{"compound": "wurtzite SiGe", "method": "r2SCAN meta-GGA", "lowest optical phonon at the zone centre (negative if imaginary) [cm⁻¹]": 77.39}
{"compound": "CdCuAl4O8", "space_group": "F-43m, no. 216", "method": "MACE-MPA-0 (machine-learned potential)", "lowest optical phonon at the zone centre (negative if imaginary) [cm⁻¹]": 128.3}
{"compound": "wurtzite ZnTe", "space_group": "P63mc", "method": "DFT-LDA", "lowest optical phonon at the zone centre (negative if imaginary) [cm⁻¹]": 36.23}
{"compound": "gamma-indium monoselenide", "space_group": "R3m, no. 160", "method": "SevenNet-0+D3(BJ) (machine-learned potential)", "lowest optical phonon at the zone centre (negative if imaginary) [cm⁻¹]": 15.89}
{"compound": "Fe2CoNi", "space_group": "P4/mmm, no. 123", "method": "DFT (PBEsol)", "lowest optical phonon at the zone centre (negative if imaginary) [cm⁻¹]": 204.6}
{"compound": "Al2NP", "space_group": "P3m1, no. 156", "system": "+2% biaxial strain in the (0001) plane, other dimensions held", "method": "AM05", "lowest optical phonon at the zone centre (negative if imaginary) [cm⁻¹]": 147.3}
{"compound": "zinc-blende copper(I) chloride", "system": "+1.5% biaxial strain in the (110) plane", "method": "CHGNet 0.3.0+D3(BJ) (machine-learned potential)", "lowest optical phonon at the zone centre (negative if imaginary) [cm⁻¹]": 126.1}
{"compound": "W6RhPt", "space_group": "P4/mmm, no. 123", "method": "MACE-MPA-0 (machine-learned potential)", "lowest optical phonon at the zone centre (negative if imaginary) [cm⁻¹]": 58.56}
{"compound": "TiAl (titanium aluminide)", "space_group": "P-6m2, no. 187", "system": "-0.8% biaxial strain in the (11-20) plane", "method": "DFT (PBE)", "lowest optical phonon at the zone centre (negative if imaginary) [cm⁻¹]": 174.9}
{"compound": "L10 PtZn", "system": "-3.6% biaxial strain in the (001) plane", "method": "MACE-MPA-0 (machine-learned potential)", "lowest optical phonon at the zone centre (negative if imaginary) [cm⁻¹]": 133.0}
{"compound": "K3TaO8", "space_group": "I-42m, no. 121", "system": "+1.5% biaxial strain in the (001) plane, other dimensions held", "method": "r2SCAN meta-GGA", "lowest optical phonon at the zone centre (negative if imaginary) [cm⁻¹]": 39.87, "mean electronic relative permittivity": 2.562, "long-wavelength refractive index (mean over directions)": 1.601, "birefringence (extraordinary less ordinary index)": 0.017}
{"compound": "NiCu2", "space_group": "Fm-3m, no. 225", "method": "PET-MAD-S 1.6 (machine-learned potential)", "lowest optical phonon at the zone centre (negative if imaginary) [cm⁻¹]": 181.2}
{"compound": "Sn2BiNbO6", "space_group": "Pmm2", "method": "MACE-MPA-0 (machine-learned potential)", "lowest optical phonon at the zone centre (negative if imaginary) [cm⁻¹]": -185.1}
{"compound": "InLiO", "space_group": "P4/mmm, no. 123", "system": "+1.6% biaxial strain in the (110) plane", "method": "PET-MAD-S 1.6 (machine-learned potential)", "lowest optical phonon at the zone centre (negative if imaginary) [cm⁻¹]": 139.0}
{"compound": "KNbO3 (potassium niobate)", "space_group": "Amm2, no. 38", "method": "DFT (PBEsol)", "lowest optical phonon at the zone centre (negative if imaginary) [cm⁻¹]": -52.43, "mean electronic relative permittivity": 5.585, "lab value": "electronic permittivity 4.5 (single crystal, at 1060 nm, square of refractive index at 1.06 um)"}
{"compound": "wurtzite indium arsenide", "system": "+2.4% biaxial strain in the (11-20) plane, other dimensions held", "method": "GFN1-xTB (tight binding)", "lowest optical phonon at the zone centre (negative if imaginary) [cm⁻¹]": 26.89}
{"compound": "GeSi7", "space_group": "Cm, no. 8", "system": "at 1 GPa", "method": "Tersoff (force field)", "lowest optical phonon at the zone centre (negative if imaginary) [cm⁻¹]": 142.7}
{"compound": "PbGe2", "space_group": "P-3m1, no. 164", "method": "DFT-LDA", "lowest optical phonon at the zone centre (negative if imaginary) [cm⁻¹]": 30.85}
{"compound": "Cu2SSe", "space_group": "P4mm", "method": "DFT-LDA", "lowest optical phonon at the zone centre (negative if imaginary) [cm⁻¹]": 133.6}
{"compound": "Li2HgI4", "space_group": "I-4, no. 82", "method": "revPBE+D3(BJ)", "lowest optical phonon at the zone centre (negative if imaginary) [cm⁻¹]": 33.34}
{"compound": "Sn3Se2Te", "space_group": "Immm, no. 71", "method": "DFT (PBE)", "lowest optical phonon at the zone centre (negative if imaginary) [cm⁻¹]": -56.63}
{"compound": "Tl2SiF6 (thallium hexafluorosilicate)", "space_group": "Fm-3m, no. 225", "method": "DFT (PBEsol)", "lowest optical phonon at the zone centre (negative if imaginary) [cm⁻¹]": 44.55, "mean electronic relative permittivity": 2.653, "long-wavelength refractive index (mean over directions)": 1.629, "birefringence (extraordinary less ordinary index)": 0.000, "lab value": "refractive index 1.546 (powder, at 589 nm, grain immersion in white light)"}
{"compound": "BiSbTe3", "space_group": "R3m, no. 160", "method": "PET-MAD-S 1.6+D3(BJ) (machine-learned potential)", "lowest optical phonon at the zone centre (negative if imaginary) [cm⁻¹]": 43.94}
{"compound": "cubic Cs3AlF6", "space_group": "Fm-3m", "system": "-1% uniaxial strain along [110]", "method": "r2SCAN meta-GGA", "lowest optical phonon at the zone centre (negative if imaginary) [cm⁻¹]": -37.31, "mean electronic relative permittivity": 2.209, "long-wavelength refractive index (mean over directions)": 1.486}